Benchmark for clinocervantite (SbO2)

Volume
- calculated, PET-OMat-S+D3(BJ) (machine-learned potential): 12.86 Å³/atom
- calculated, DFT-LDA: 12.39 Å³/atom
- calculated, PBEsol+D3(BJ): 12.51 Å³/atom
- calculated, DFT (PBEsol): 12.76 Å³/atom
- calculated, HSE06 hybrid DFT: 12.89 Å³/atom
- calculated, DFT (PBE): 13.74 Å³/atom
- calculated, HSE06+D3: 12.4 Å³/atom
- calculated, r²SCAN+rVV10: 12.66 Å³/atom
- calculated, r²SCANh: 12.75 Å³/atom
- calculated, MACE-MPA-0 (machine-learned potential): 13.84 Å³/atom
- calculated, r2SCAN meta-GGA: 12.88 Å³/atom
- calculated, PET-OMAD-S (machine-learned potential): 12.8 Å³/atom
- calculated, r²SCAN+D4: 12.71 Å³/atom
- calculated, PET-OMat-S (machine-learned potential): 13.45 Å³/atom
- expt.: 12.66 Å³/atom (diffraction)

Bulk modulus
- calculated, r2SCAN meta-GGA: 103 GPa
- calculated, DFT (PBEsol): 92.36 GPa
- calculated, r²SCAN+rVV10: 109 GPa
- expt.: 105 GPa (powder, 296 K, synchrotron XRD in a diamond anvil cell)